Within HISS, wurtzite CdO (remark: without LO-TO splitting) is found to have a highest optical phonon frequency at Γ of 480 1/cm. Measurements on CdO (rocksalt, Fm-3m) find a highest zone-centre phonon of 262 cm⁻¹ (infrared measurements).

Within r2SCAN, Br1 K3 O4 (space group #139) (remark: without LO-TO splitting) is found to have a highest optical phonon frequency at Γ of 1220 1/cm.

Within PET-OMat-S (machine-learned potential), B2 Cr1 (space group #166) (remark: without LO-TO splitting) is found to have a highest optical phonon frequency at Γ of 1046 1/cm.

MgIr4Zn2Ga (space group P4/mmm) was studied in PBEsol (remark: without LO-TO splitting), where its highest optical phonon frequency at Γ equals 349 1/cm.

Within PBEsol, Al4 Ge2 La1 Ni1 (space group #166) (remark: without LO-TO splitting) is found to have a highest optical phonon frequency at Γ of 329 1/cm.

Within bond-order (force field), Te1 Zn1 (space group #181) (+4.5% shear deformation between [0001] and [1-100]) (remark: doubtful: it relaxed to a cell whose proportions differ from the given one's by over 8%; without LO-TO splitting) is found to have a highest optical phonon frequency at Γ of 252 1/cm. In the lab, unstrained Te1 Zn1 (zinc blende, F-43m) shows a highest zone-centre phonon of 177 cm⁻¹ (single crystal, 300 K, off-resonance Raman).

Within PBEsol, Al6 As5 P1 (space group #21) (remark: without LO-TO splitting) is found to have a highest optical phonon frequency at Γ of 415 1/cm.

In1 S1 Sb1 Se2 (space group #156) (+1.5% shear deformation between [11-20] and [1-100]) was studied in rVV10 (remark: without LO-TO splitting), where its highest optical phonon frequency at Γ equals 208 1/cm.

Within SevenNet-0 (machine-learned potential), HfGa2Al3 (space group P-4m2) (remark: without LO-TO splitting) is found to have a highest optical phonon frequency at Γ of 283 1/cm.

ordered HgSe₀.₅Te₀.₅ (space group #160) (+3% biaxial strain parallel to (11-20)) was studied in PBEsol (remark: without LO-TO splitting), where its highest optical phonon frequency at Γ equals 157 1/cm.

Ba1 I1 Se1 (space group #71) was studied in PET-MAD-S 1.6 (machine-learned potential) (remark: without LO-TO splitting), where its highest optical phonon frequency at Γ equals 277 1/cm.

C1 Ge1 Pt2 Ti2 (space group #160) was studied in PET-OMAD-S (machine-learned potential) (remark: without LO-TO splitting), where its highest optical phonon frequency at Γ equals 337 1/cm.

Nb2 O5 (space group #12) was studied in SOGGA11 (remark: doubtful: it relaxed to a cell whose proportions differ from the given one's by over 8%; without LO-TO splitting), where its highest optical phonon frequency at Γ equals 943 1/cm. When Nb2 O5 (C2/m) is measured, the highest zone-centre phonon is 995 cm⁻¹ (N, 298 K).

Within r2SCAN, Rh3 V2 (space group #71) (under 12 GPa) (remark: without LO-TO splitting) is found to have a highest optical phonon frequency at Γ of 288 1/cm.

Within r2SCAN, La3 O7 Ta1 (space group #20) (remark: without LO-TO splitting) is found to have a highest optical phonon frequency at Γ of 815 1/cm.

Within HSE06, open-framework Si (Si24) (space group #63) (+1% (010) biaxial strain, out-of-plane dimension fixed) (remark: without LO-TO splitting) is found to have a highest optical phonon frequency at Γ of 531 1/cm. Measurements on unstrained Si (Fd-3m) find a highest zone-centre phonon of 520 cm⁻¹ (Raman scattering).

Within PBEsol, Pd1 S2 V1 (space group #166) (remark: without LO-TO splitting) is found to have a highest optical phonon frequency at Γ of 505 1/cm.

Within PBEsol, ordered MgS₀.₂₅Te₀.₇₅ (space group #160) (remark: without LO-TO splitting) is found to have a highest optical phonon frequency at Γ of 358 1/cm.

Ga5 La1 Pd1 (space group #123) was studied in PBEsol (remark: without LO-TO splitting), where its highest optical phonon frequency at Γ equals 214 1/cm.

Within r2SCAN, BN (space group R3m) (remark: without LO-TO splitting) is found to have a highest optical phonon frequency at Γ of 1277 1/cm. In experiments on BN (hexagonal, AA' stacking, P63/mmc), the highest zone-centre phonon is 1366 cm⁻¹ (Raman spectroscopy).

RbAlC2O6 (space group R-3) was studied in r2SCAN (remark: without LO-TO splitting), where its highest optical phonon frequency at Γ equals 1454 1/cm.

Within PBEsol, B1 Pd2 (space group #58) (-1.2% biaxial strain parallel to (100)) (remark: without LO-TO splitting) is found to have a highest optical phonon frequency at Γ of 602 1/cm.

Au2 Bi2 Cs1 K3 (space group #6) was studied in r2SCAN (remark: without LO-TO splitting), where its highest optical phonon frequency at Γ equals 150 1/cm.

Within r2SCAN, As2 Cu2 Pb1 Sr1 (space group #164) (remark: without LO-TO splitting) is found to have a highest optical phonon frequency at Γ of 199 1/cm.